First-principles data

PBE predicts that a HfZrN₂(112̄0) slab (P6̄m2) (d_slab = 7.8 Å) has a vacuum work function of 3.20 eV.

r2SCAN gives ZnHgS₂ (Cm) an average bond length from Hg to its 4 closest atoms of 2.565 Å.

PBEsol gives ScInSi₂O₇ (C2) a cell volume per atom of 11.8 Å3/atom.

PBEsol gives a B_{Se} center in NiSe₂ (Pa3̄) (1 out of 16) a substitution energy E_sub of 2.21 eV.

PBE predicts that TiSiGe (P2/c) has a density of states N(E) averaged over approximately E_F ± 0.4 eV of 0.354 states/eV per atom.

HSE06@PBE gives a vacancy-ordered double perovskite Cs₂HfCl₆(111) slab (d_slab = 6.0 Å) a calculated E_g of 5.93 eV. Experiment gives bulk Cs2HfCl6 (Fm-3m) an optical gap of 5.6 eV (powder, photoluminescence excitation maximum of the intrinsic 375 nm emission).

LDA predicts that a GaSb(100) slab (I4̄m2) (d_slab = 8.2 Å) (remark: doubtful: it includes the strain energy of another functional's geometry) has a specific surface energy of 0.61 J/m².

r2SCAN+D3(BJ)-ATM predicts that a ThCu₂Si₂(100) slab (I4/mmm) (d_slab = 4.1 Å) (remark: doubtful) has a density of states N(E) averaged over approximately E_F ± 0.2 eV of 0.562 states/eV per atom.

r2SCAN+SOC gives a P_{Se} center (next to 3 Ti) in a sheet of TaTi₂Se₆ (dopant: P, 16.7%) a vacuum work function of 5.53 eV.

PBE gives a neutral V_{Nb} center in NbWTe₄ (P6̄m2) (relative to the pure elements, supercell of 24 atoms) (remark: doubtful: it includes the strain energy of another functional's geometry) a ΔE_f of 2.25 eV.

PBE gives a Sc_{Hf} center in rock salt HfC (1 out of 16) a density of states N(E) averaged over approximately E_F ± 0.4 eV of 0.147 states/eV per atom.

PBEsol gives a Ba₂N(101̄1) slab (R3̄m) (d_slab = 13.4 Å) a mean NN distance of 2.624 Å, a z_max − z_min of the slab's atomic positions of 11.69 Å and a smallest interatomic separation of 2.560 Å.

HSEsol gives CsKSe₃ (Cm) a calculated E_g of 1.42 eV.

PBEsol predicts that a Sb_{Si} center in Ge₃Si (R3m) (1 out of 7) (remark: doubtful) has a substitution energy E_sub of 0.76 eV.

PBEsol gives a W₂CoB₂(100) slab (Immm) (d_slab = 6.3 Å) a specific surface energy of 4.21 J/m².

rev-vdW-DF2 predicts that a P_{S} center (next to 3 Hf) in WHfS₄ (P6̄m2) (dopant: P, 25%) has a density of states N(E) averaged over approximately E_F ± 0.4 eV of 0.260 states/eV per atom.

PBE predicts that Li₆Sb₂SeS₅ (P1) has an enthalpy of formation of -0.95 eV atom⁻¹.

PBE0@PBE gives PbFCl-type BaFCl a calculated widest band gap in the vicinity of the Fermi level of 7.649 eV and a calculated E_LUMO − E_HOMO of 7.649 eV.

LDA gives a 2D sheet of Ti₃TeS₂Se₃ a calculated E_g of 0.00 eV.

PBEsol gives an YSc₂In₃N₆(100) slab (C2/m) (d_slab = 4.9 Å) a mean NN distance of 2.215 Å, a z_max − z_min of the slab's atomic positions of 3.587 Å and a smallest interatomic separation of 2.092 Å.

PBE gives Cu substituting for Ag in Ni2AgSn (R-3m) (under +1.6% of biaxial strain in the (111) plane, 12.5% Cu) a length of lattice vector a of 4.449 Å, a lattice parameter c of 10.55 Å, a mean dopant–neighbour distance over the 8 closest atoms of 2.566 Å and a volume change per atom of -0.545 %.

PBE predicts that a neutral V_{Ti} center in α-Ti (P6₃/mmc) (relative to the pure elements, supercell of 36 atoms) has a ΔE_f of 2.06 eV. Experiment gives Ti (P63/mmc) a vacancy formation energy of 1.27 eV.

PBEsol predicts that a WGeSi(110) slab (I4mm) (d_slab = 9.2 Å) has a specific surface energy of 2.21 J/m².

PET-MAD-S 1.6 (machine-learned potential) gives Ge₄Si (Imm2) a cell volume per atom of 22.3 Å3/atom.

PBE+D3(BJ) predicts that a (100) slab of low cristobalite (SiO₂) (d_slab = 7.6 Å) has an ionisation energy of 7.58 eV. As measured, SiO2 (amorphous) has an ionisation energy of 9.4 eV.

LDA gives a Rb₃Bi(0001) slab (P6₃/mmc) (d_slab = 17.4 Å) (remark: doubtful: it includes the strain energy of another functional's geometry) a specific surface energy of 0.22 J/m².

HSEsol predicts that a 2D sheet of Cd₂SbPS₆ (Cm) (2-layer) (remark: doubtful) has an ionisation energy of 6.66 eV.

HSE06@PBE predicts that a 2D sheet of SnSSe (Cm) (1 ML) (remark: doubtful) has an ionisation energy of 6.53 eV.

PET-OMat-S (machine-learned potential) predicts that a neutral V_{Mg} center in MgCdTe₂ (P3m1) (relative to the pure elements, supercell of 36 atoms) has a ΔE_f of 3.14 eV.

rSCAN predicts that a bcc Ta(110) slab (d_slab = 13.9 Å) has a vacuum work function of 4.92 eV. In experiments on the (110) surface of Ta (Im-3m), the work function is 4.8 eV (single crystal, (110) face, linear temperature fit extrapolated to 0 K, thermionic emission).

PBEsol gives the (11-20) surface of Ga2AlPAs2 (P3m1) (5.9 Å film) a mean NN distance of 2.394 Å, a z_max − z_min of the slab's atomic positions of 4.512 Å and a smallest interatomic separation of 2.329 Å.

LAK gives a neutral Hfᵢ center in Hf₂TiNiSi₈ (Pm) (24 atoms per supercell) a density of states N(E) averaged over approximately E_F ± 0.4 eV of 0.339 states/eV per atom.